First-principles data

DFT (r2SCAN) predicts that HfTiGe2Si2 (F222) has a density of states within about 0.2 eV of the Fermi level of 0.330 states/eV per atom.
HSE06@PBE gives N substituting for O in α-quartz SiO2 (P3221) (1 in 18) a calculated widest gap near the Fermi level of 3.722 eV, a calculated gap between filled and empty levels of 2.885 eV, a net spin moment of the cell of 1 μB and a largest spin moment on one atom of 0.283 μB. When undoped SiO2 (quartz, P3121) is measured, the band gap is 9.0 eV (approximate).
DFT (r2SCAN) gives TiRuO4 (#65) a density of states within about 0.2 eV of the Fermi level of 0.390 states/eV per atom, a spin polarisation near the Fermi level of -91.54 % and a largest spin moment on one atom of 1.150 μB.
DFT (PBE) gives a (001) thin film of ZrSb (t ≈ 8 Å, outermost Sb atoms replaced with Pb) a density of states within about 0.2 eV of the Fermi level of 0.841 states/eV per atom.
SevenNet-l3i5 (machine-learned potential) gives a neutral Al monovacancy (VAl) (site 1 of 2) in InGaAl2O6 (#146) (40-atom host supercell, chemical potentials taken from the elemental phases) a formation energy of 11.06 eV.
DFT (PBE) predicts that IrPtAg2 (#25) has a density of 15.47 g/cm³, a mean distance to the nearest neighbour of 2.758 Å, a mean distance from Ir to its 12 nearest neighbours of 2.839 Å and a mean distance from Pt to its 12 nearest neighbours of 2.843 Å.
DFT (PBE) gives the (10-10) surface of ScVC2 (R-3m) (4.4 Å film) a calculated band gap of 0.00 eV.
DFT (PBEsol) gives a (110) film of Sc2PtZn (about 9 Å thick) a density of states within about 0.2 eV of the Fermi level of 0.771 states/eV per atom.
DFT (PBEsol) gives Ge2ZrTiO6 (#107) a density of 4.797 g/cm³, a mean distance to the nearest neighbour of 1.944 Å, a lattice constant a of 5.383 Å, a lattice constant c of 9.090 Å and a mean distance from Ge to its 8 nearest neighbours of 2.541 Å.
DFT (PBE) gives the (110) surface of zinc-blende GaSb (F-43m) (10.8 Å film) a calculated smallest direct gap of 0.867 eV. In the lab, bulk GaSb (zinc-blende, F-43m) shows a band gap of 0.68 eV (direct).
DFT (PBEsol) gives the (11-20) surface of AgCuAl3 (P3m1) (4.2 Å film) a density of states within about 0.2 eV of the Fermi level of 0.372 states/eV per atom.
DFT (PBE) predicts that the (001) Fe2Co3 surface (#139) (21.3 Å thick) has a surface energy of 2.34 J/m2.
vdW-DF2 predicts that the (110) surface of MnP-type NiSi (Pnma) (4.2 Å film) has a calculated band gap of 0.00 eV. When bulk NiSi (Pnma) is measured, the band gap is 0 eV (a metal, no gap).
DFT (PBEsol) gives a neutral P interstitial in Al3P2As (P3m1) (under -1.2% of biaxial strain in the (0001) plane ({111} on the underlying cubic axes), 24-atom cell) (remark: doubtful: the moment doesn't fit the electron count, so bands are partly filled on this k-mesh) a net spin moment of the cell of 0.781 μB and a largest spin moment on one atom of 0.195 μB.
DFT (r2SCAN) gives SnSiGe4C6 (Cm) a hole mass (harmonic mean over directions) of 0.387 m_e and an energy of mixing from SnSi5C6 and SnGe5C6 in the Cm structure of 11.44 meV/atom.
PET-MAD-S 1.6 (machine-learned potential) predicts that C14 SrMg2 (P63/mmc) has a formation energy of -0.13 eV/atom. When it is measured, the formation enthalpy is -0.0737 eV/atom (MgZn2 type (C14), 298 K).
DFT (PBE) predicts that the (110) NbP surface (#109) (7.0 Å thick) has a calculated band gap of 0.00 eV. When bulk NbP (I41md) is measured, the band gap is 0 eV (a metal, no gap).
PW91 predicts that the (001) surface of rock-salt ScN (Fm-3m) (13.4 Å film) has a density of states within about 0.2 eV of the Fermi level of 0.016 states/eV per atom.
HSE06@PBE gives the (100) Ga2AlAs3 surface (#44) (4.0 Å thick) an electron affinity of 3.35 eV.
DFT (PBEsol) gives an atomically thin sheet of SnCuO2 (#99) (layer count 3) (remark: doubtful) a work function of 5.04 eV.
MACE-MPA-0 (machine-learned potential) predicts that a neutral Sc vacancy in SrSc2ZrO6 (Pmc21) (40-atom cell, from the pure elements) has a formation energy of 10.60 eV.
vdW-DF-cx predicts that the (11-20) Ti2SeS surface (#187) (11.5 Å thick) has a density of states within about 0.2 eV of the Fermi level of 0.761 states/eV per atom.
PET-OMat-S (machine-learned potential) gives the (010) HfTi2NbN4 surface (#12) (7.6 Å thick) a surface energy of 2.43 J/m2.
DFT-LDA predicts that the (110) CoAgCu surface (#107) (3.7 Å thick) has a work function of 5.07 eV.
DFT (PBE) gives the (100) GaAlN2 surface (#31) (9.5 Å thick) a mean distance to the nearest neighbour of 1.873 Å, a distance between the film's outermost nuclei of 8.044 Å and a shortest distance between two atoms of 1.796 Å.
MACE-MPA-0 (machine-learned potential) predicts that a neutral Mg monovacancy (VMg) in MgInAlO4 (#160) (28-atom host supercell, chemical potentials taken from the elemental phases) has a formation energy of 7.79 eV.
MS2 predicts that Al5P3Sb2 (#8) (remark: doubtful: it includes the strain energy of another functional's geometry) has a formation energy of -0.50 eV/atom.
MACE-MPA-0+D3(BJ) (machine-learned potential) predicts that In2Ga2MgCdO8 (#6) has a volume of 12.5 Å³/atom.
DFT (r2SCAN) gives Mn2Fe2Pt5Ni7 (P2) a density of states within about 0.4 eV of the Fermi level of 0.541 states/eV per atom, a spin polarisation near the Fermi level of -37.01 %, a largest spin moment on one atom of 3.814 μB and an energy of mixing from Fe4Pt5Ni7 and Mn4Pt5Ni7 in the Cmm2 structure of -10.09 meV/atom.
r2SCAN+D4 predicts that In3P2Sb (#119) has a calculated band gap of 0.29 eV.
BLYP gives neutral antisite Ti on the Mg sublattice (TiMg) (site 2 of 2) in Mg2TiGeO6 (#146) (40-atom simulation cell) a net spin moment of the cell of 2 μB and a largest spin moment on one atom of 0.819 μB.
SCAN predicts that the (010) GaAl2PAs2 surface (#44) (18.0 Å thick) has an ionization potential of 5.52 eV.